ordered Ta0.25Nb0.75N (space group Cm), neutral N-site vacancy (next to 4 Nb and 2 Ta), 24-atom host supercell; r²SCAN; density of states within about 0.4 eV of the Fermi level: 0.249 states/eV per atom
Pt2NiPdSi4 (space group Pm); GGA-PBEsol; density: 9.843 g/cm³; mean distance to the nearest neighbour: 2.376 Å; lattice constant a: 5.458 Å; lattice constant b: 3.503 Å; lattice constant c: 11.78 Å; β of the conventional cell: 90.06 °
InAl5N6 (space group P3m1), Zn substituting for Al (site 1 of 5), 1 in 20; GGA-PBEsol; substitution energy: 4.22 eV
NbN(110) slab (space group I4_1md), 5.1 Å thick film; GGA-PBE; electron affinity: 2.84 eV
ordered In1.5Al0.5O3 (space group R3), neutral Al-site vacancy, 40-atom host supercell; vdW-DF-C09; net spin moment of the cell: 3 μB; largest spin moment on one atom: 0.340 μB
MgCuAs(001) slab (space group P4/nmm), 6.3 Å thick film; GGA-PBE (remark: doubtful); work function: 3.40 eV
RuPdGeSi(100) slab (space group P2_1), 9.6 Å thick film; GGA-PBEsol; density of states within about 0.2 eV of the Fermi level: 0.395 states/eV per atom
Nb2W2S5Se3 (space group P3m1), neutral S-on-Se antisite (site 2 of 3), 48-atom cell; r2SCAN+D3(BJ); density of states within about 0.4 eV of the Fermi level: 0.337 states/eV per atom
SbPO4 (space group P2_1/m), freestanding sheet, 2-layer; r2SCAN+rVV10; ionization energy: 6.70 eV
β-AuSe, Sb at the Se position, 1 of 18 replaced; PBE+D3 (remark: doubtful: it includes the strain energy of another functional's geometry); substitution energy: 0.33 eV
KLiZnS2(100) slab (space group I-4m2), 3.9 Å thick film; PBEsol+D3(BJ); theoretical smallest direct gap: 2.620 eV
ordered In0.5Ga0.5As0.5Sb0.5(11-20) slab (space group P3m1), 4.3 Å thick film; GGA-PBEsol; theoretical band gap: 1.49 eV
TaWMoP3 (space group P3m1), neutral Ta-on-Mo antisite defect, 24-atom host supercell; GGA-PBEsol; mean outward shift of the defect site's first shell of neighbours: 0.024 Å; largest shift of a host atom: 0.025 Å
BiTaTe4 (space group Pmn2_1); GGA-PBE (remark: doubtful: it includes the strain energy of another functional's geometry); formation energy: -0.16 eV per atom
ordered Mg0.25Zn0.75O(010) slab (space group Cm), 4.9 Å thick film; PBE+D3; electron affinity: 3.87 eV
In4NP2As (space group R3m), neutral In vacancy (next to 1 N), 32-atom cell; GGA-PBEsol (remark: doubtful); net spin moment of the cell: 0.973 μB
CdCl2-type CoCl2 (space group R-3m), freestanding sheet, 2-layer; r2SCAN+rVV10; electron affinity: 5.35 eV
NaCrSe2, (11-20) film, about 8 Å thick (on the ordered crystal's own axes), with Ag for the outermost Na; GGA-PBE; ionization energy: 4.90 eV
CrSb2 (space group Pnnm), (010) surface, 10.3 Å film; GGA-PBEsol (remark: not the ground state); density of states within about 0.2 eV of the Fermi level: 0.691 states/eV per atom; spin polarisation near the Fermi level: 27.44 %; largest spin moment on one atom: 3.400 μB
Sn2CGe(11-20) slab (space group R3m), 5.8 Å thick film; PBE+D3(BJ) (remark: doubtful: it includes the strain energy of another functional's geometry); surface energy: 0.51 J/m²
ordered InP0.5As0.5(11-20) slab (space group R3m), 6.3 Å thick film; GGA-PBEsol; electron affinity: 4.61 eV
Cs2LiInCl4 (space group P4mm), S substituting for Cl (next to 1 Li), 1 in 16; SCAN (remark: doubtful: it includes the strain energy of another functional's geometry); substitution energy: 3.58 eV
monoclinic HfO2; GGA-PBEsol; theoretical widest gap near the Fermi level: 3.895 eV; theoretical gap between filled and empty levels: 3.895 eV; vs expt.: band gap = 5.9 eV
ordered Ge0.25Si0.75O2 (space group Cmmm); rSCAN; theoretical widest gap near the Fermi level: 4.633 eV; theoretical gap between filled and empty levels: 4.633 eV